Computed values

compound	symmetry	expt.	theory	result
Rb₂BaLaF₈	No. 119	-	hybrid DFT (HSE06)	sizes of the largest moments within atomic spheres (F) 0.13 μB
Sr₇CaCoFe₇O₂₄	No. 160	-	hybrid DFT (HSE06)	sizes of the largest moments within atomic spheres (Fe) 3.52 μB; sizes of the largest moments within atomic spheres (Co) 1.78 μB
Ba₂CeRhO₆	No. 225	-	hybrid DFT (HSE06)	sizes of the largest moments within atomic spheres (Rh) 0.61 μB
Co₂GeF₈	No. 2	-	hybrid DFT (HSE06)	sizes of the largest moments within atomic spheres (Co) 2.64 μB
CsCuScS₃	No. 63	-	hybrid DFT (HSE06)	sizes of the largest moments within atomic spheres (Cu) 0.46 μB; sizes of the largest moments within atomic spheres (S) 0.14 μB
Sr₂MnMoO₆	No. 15	Sr2MnMoO6 (P21/c): ordered moment 4.17 μB (for Mn, 1.8 K, neutron powder diffraction)	hybrid DFT (HSE06)	sizes of the largest moments within atomic spheres (Mn) 4.17 μB
Ba₂NiF₆	No. 139	ordered moment 1.9 μB (tetragonal, for Ni, 4.2 K)	hybrid DFT (HSE06)	sizes of the largest moments within atomic spheres (Ni) 1.73 μB
LiFe(SO₄)₂	No. 4	LiFe(SO4)2 (P21/c): ordered moment 4.33 μB (for Fe, 1.85 K, neutron powder diffraction)	hybrid DFT (HSE06)	sizes of the largest moments within atomic spheres (Fe) 4.10 μB
CuSeF	No. 10	-	hybrid DFT (HSE06)	sizes of the largest moments within atomic spheres (Cu) 0.55 μB
BaMnF₆	No. 166	-	hybrid DFT (HSE06)	sizes of the largest moments within atomic spheres (Mn) 2.53 μB
LiCu₂BP₂O₈(OH)₂	No. 15	-	hybrid DFT (HSE06)	sizes of the largest moments within atomic spheres (Cu) 0.79 μB
MgCo5MnO12	P1	-	hybrid DFT (HSE06)	sizes of the largest moments within atomic spheres (Mn) 2.61 μB; sizes of the largest moments within atomic spheres (Co) 1.04 μB
Sr₂BiNiO₆	No. 14	-	hybrid DFT (HSE06)	sizes of the largest moments within atomic spheres (Ni) 1.00 μB
CrNbO₄ (chromium niobate)	No. 12	-	hybrid DFT (HSE06)	sizes of the largest moments within atomic spheres (Cr) 2.41 μB
Mn3(AsO4)(OH)4	Pnma	-	hybrid DFT (HSE06)	sizes of the largest moments within atomic spheres (Mn) 4.25 μB
Cs₂LiNiI₆	No. 164	-	hybrid DFT (HSE06)	sizes of the largest moments within atomic spheres (Ni) 1.45 μB
Rb3Cu2F6	I4/mmm	-	hybrid DFT (HSE06)	sizes of the largest moments within atomic spheres (Cu) 0.43 μB
Ca₃EuV₄O₁₂	No. 6	-	hybrid DFT (HSE06)	sizes of the largest moments within atomic spheres (Eu) 6.21 μB; sizes of the largest moments within atomic spheres (V) 0.94 μB
SrNi2V2O8·2H2O	C2/m	-	hybrid DFT (HSE06)	sizes of the largest moments within atomic spheres (Ni) 1.72 μB
Pb₂Ni(PO₄)₂	No. 14	-	hybrid DFT (HSE06)	sizes of the largest moments within atomic spheres (Ni) 1.73 μB
CrBO3	R-3c	-	hybrid DFT (HSE06)	sizes of the largest moments within atomic spheres (Cr) 2.51 μB
NaAg₂ZnBr₆	No. 15	-	hybrid DFT (HSE06)	sizes of the largest moments within atomic spheres (Br) 0.20 μB; sizes of the largest moments within atomic spheres (Ag) 0.16 μB
Rb₇GdFe₆O₂(PO₄)₈	No. 2	-	hybrid DFT (HSE06)	sizes of the largest moments within atomic spheres (Gd) 6.86 μB; sizes of the largest moments within atomic spheres (Fe) 4.03 μB; sizes of the largest moments within atomic spheres (O) 0.10 μB
NaSn₂VCl₈	No. 10	-	hybrid DFT (HSE06)	sizes of the largest moments within atomic spheres (V) 1.74 μB